Computed values

With HSE06+D3, we obtain for C4H5BrClN3 (space group P-1) (+4.5% biaxial strain in the (001) plane) a volume per atom of 12.8 A^3/atom. In the lab, unstrained C4H5BrClN3 (P-1) shows a volume of 11.97 Å³/atom (158 K, diffraction).

With optPBE-vdW, we obtain for Ag2Te3 (space group R-3m) a volume per atom of 26.9 A^3/atom.

With DFT-HSE06, we obtain for ordered Mo0.5W0.5C (space group P-6m2) a volume per atom of 10.2 A^3/atom.

With PET-OMat-S (machine-learned potential), we obtain for Ba3Sb2Si2 (space group Immm) a volume per atom of 34.8 A^3/atom.

Calculations on Ga2ZnY3 (space group I4/mmm) (I4/mmm order with 56% unlike pairs) with DFT-PBEsol yield a volume per atom of 21.8 A^3/atom.

Calculations on Ni4YB (space group P6/mmm) (-0.5% biaxial strain in the (0001) plane) with DFT-PBEsol yield a volume per atom of 11.9 A^3/atom.

With DFT-PBEsol, we obtain for NbBi2LiO6 (space group R3) (R3 order with 67% unlike pairs) (remark: doubtful: a label or description may not fit the structure that was computed) a volume per atom of 13.6 A^3/atom.

Calculations on C10H4Cl4N2O2 (space group C2/c) (at 4.5 GPa) with rVV10 yield a volume per atom of 11.1 A^3/atom. When C10H4Cl4N2O2 (C2/c) at ambient pressure is measured, the volume is 13.57 Å³/atom (173 K, diffraction).

With DFT-PBEsol, we obtain for Cu3Mo (space group Pmmn) a volume per atom of 12.5 A^3/atom.

Calculations on GaCo3 (space group Pm-3m) with SevenNet-l3i5 (machine-learned potential) yield a volume per atom of 11.6 A^3/atom.

Calculations on InSiO3 (space group P-31m) (-1% uniaxial strain along [1-100]) with DFT-r2SCAN yield a volume per atom of 13.5 A^3/atom.

Calculations on Bi2O3 (space group P-42_1c) (-0.5% biaxial strain in the (001) plane) with DFT-PBEsol yield a volume per atom of 16.6 A^3/atom. Measurements on unstrained Bi2O3 (P-421c) find a volume of 16.91 Å³/atom (diffraction).

Calculations on InMg2NaSe4 (space group C2) with DFT-PBEsol yield a volume per atom of 28.0 A^3/atom.

Calculations on Dy2O2Se (space group P-3m1) with SevenNet-l3i5 (machine-learned potential) yield a volume per atom of 17.5 A^3/atom.

With MACE-MPA-0 (machine-learned potential), we obtain for Nb11Ta (space group Immm) a volume per atom of 18.3 A^3/atom.

Calculations on C6H4Br2S (space group P2_1/c) (at 1 GPa) with rVV10 yield a volume per atom of 13.2 A^3/atom. As measured, C6H4Br2S (P21/c) at ambient pressure has a volume of 14.62 Å³/atom (173 K, diffraction).